| Crystal | Space group | System | Method | Remark | Result | expt. |
|---|---|---|---|---|---|---|
| Ir2Cu2Pt | C2/m | - | PET-OMat-S (machine-learned potential) | - | mean atomic volume 13.9 A^3/atom | - |
| ZrTaW8 | P-1 | - | DFT (r2SCAN) | - | calculated density 17.53 g/cm3; average distance from each atom to its closest neighbor 2.728 Å; lattice constant a 5.317 Å; cell parameter along the b axis 5.318 Å; cell length c 6.979 Å; average distance from the Zr site to its 8 nearest neighbors 2.806 Å | - |
| ScZrTi2As2 | I4mm | - | hybrid DFT (HSE06) | - | computed bandgap energy 0.00 eV | - |
| Cr4N | Cmmm | P = 7.5 GPa | hybrid DFT (HSE06) | without LO-TO splitting | highest phonon wavenumber at q = 0 (without LO–TO splitting) 643 cm-1 | - |
| SrPbZn2O2S2 | P3m1 | - | rVV10 | - | elastic stiffness c33 96.13 GPa; elastic stiffness c44 28.98 GPa; Hill-averaged Poisson ratio 0.314 | - |
| Ni2CuAuSn8 | I4/mmm | - | PET-OMat-S (machine-learned potential) | - | transverse elastic wave velocity in the polycrystal 1.325 km s⁻¹; Debye temperature (elastic) 157.8 K | - |
| Ba2AgCuBi2 | P-6m2 | - | hybrid DFT (HSE06) | - | heat of formation -0.75 eV/atom | - |
| BaZn2P2 | P-3m1 | in the SrZn2P2 lattice | PBEsol+SOC | - | computed bandgap energy 0.47 eV | - |
| Hf3Al2B4 | R32 | -1.6% uniaxial strain parallel to [1-100] | DFT-PBEsol | without LO-TO splitting | highest phonon wavenumber at q = 0 (without LO–TO splitting) 783 cm-1 | - |
| ordered Hf0.5Zr1.5Cu | P4mm | - | DFT (r2SCAN) | - | density of states within about 0.2 eV of the Fermi energy 0.535 states/eV per atom | - |
| PbMgSSe | P-4m2 | on the lattice of CdMgSSe | DFT (r2SCAN) | - | softest optical mode frequency at q = 0 (negative if unstable) -83.45 cm-1 | - |
| HfPdCu4 | F-43m | - | r²SCAN+SOC | - | mean atomic volume 13.3 A^3/atom | - |
| Li2RaSiSe4 | I-42m | - | DFT-PBEsol | - | softest optical mode frequency at q = 0 (negative if unstable) 54.08 cm-1; orientationally averaged electronic relative permittivity εr,∞ 5.468; isotropically averaged refractive index n(λ → ∞) 2.338; refractive index difference ne − no 0.008 | - |
| ordered AlAs0.5Sb0.5 | Pmm2 | - | PET-MAD-S 1.6 (machine-learned potential) | - | compression modulus 58 GPa | - |
| Sr6CuN | C2/m | - | PET-MAD-S 1.6 (machine-learned potential) | - | heat of formation -0.19 eV/atom | - |
| Cu3Ni | I4/mmm | - | DFT (r2SCAN) | - | calculated density 9.303 g/cm3; average distance from each atom to its closest neighbor 2.496 Å; lattice constant a 3.574 Å; cell length c 6.967 Å; average distance from the Ni site to its 12 nearest neighbors 2.506 Å | - |
| cubic spinel germanium nitride | - | - | DFT-PBEsol | - | mean atomic volume 10.0 A^3/atom | - |
| titanium tritelluride (TiTe3) | Cmcm | - | HSEsol+SOC | - | computed bandgap energy 0.00 eV | - |
| Ni5Al3 | Cmmm | +3% (010) biaxial strain | DFT (r2SCAN) | - | distance from nickel to the furthest atom in its first coordination sphere 2.981 Å; strain component in the direction normal to (010) -3.419 % | - |
| Pt2PdAu3 | P-3m1 | - | DFT-PBEsol | - | mean atomic volume 15.9 A^3/atom | - |
| MgZnSi2Sb3P | P1 | - | N12 | doubtful | CBM effective mass 0.18 m_0 | - |
| silver aluminum sulfide (AgAlS2) | P63/mmc | - | hybrid DFT (HSE06) | - | computed minimum vertical band gap 2.890 eV | AgAlS2 (I-42d): band gap 3.13 eV (single crystal, room-temperature gap) |
| ordered Sn0.5Ge0.5Te2 | P-42c | - | PET-MAD-S 1.6 (machine-learned potential) | - | mean atomic volume 36.6 A^3/atom | - |
| Ba3SrZn2S6 | Cm | - | DFT (r2SCAN) | - | heat of formation -1.77 eV/atom | - |
| BaAg2SiS2Te2 | C2 | - | HISS+SOC | - | computed bandgap energy 2.12 eV | - |
| CoNi2Al3 | P4/mmm | - | DFT (r2SCAN) | without LO-TO splitting | highest phonon wavenumber at q = 0 (without LO–TO splitting) 387 cm-1 | - |
| ScGa2AlN4 | P-4m2 | -1% (110) biaxial strain | PBE0 | - | computed minimum vertical band gap 4.575 eV | - |
| Mg2Cd2SeS3 | Pmm2 | - | DFT-PBEsol | doubtful | orientationally averaged electronic relative permittivity εr,∞ 7.596; isotropically averaged refractive index n(λ → ∞) 2.756 | - |
| As4Te3SeCl4 | P1 | - | HSE06+D3(BJ) | - | orientationally averaged effective hole mass (harmonic average) 0.464 m_0; VRH shear modulus G 10.02 GPa; E_VRH 26.16 GPa; ω_max(Γ) of the simulation cell 265.0 cm-1; Hill-averaged Poisson ratio 0.306 | - |
| Sr3Sb2O8 | R-3m | - | DFT-PBEsol | doubtful | orientationally averaged effective hole mass (harmonic average) 2.351 m_0 | - |
| Nb2GaP | R-3m | - | PET-MAD-S 1.6 (machine-learned potential) | - | softest optical mode frequency at q = 0 (negative if unstable) 155.3 cm-1 | - |
| Al4SnO8 | C2/m | - | DFT-PBEsol | - | heat of formation -2.74 eV/atom | - |